| crystal | symmetry | experimental value | functional | result |
|---|---|---|---|---|
| HfCrIr6 | P4/mmm | - | PBEsol+DMFT | largest lasting magnetic moment of any d shell in the paramagnetic regime 0.693 Bohr magnetons; instantaneous d-shell moment (maximum over sites) 2.160 Bohr magnetons; quasiparticle mass enhancement 1.245 |
| C4H10N2O2 | Pnma | volume 10.03 Å³/atom (293 K, diffraction) | rVV10 | volume 9.4 A^3/atom |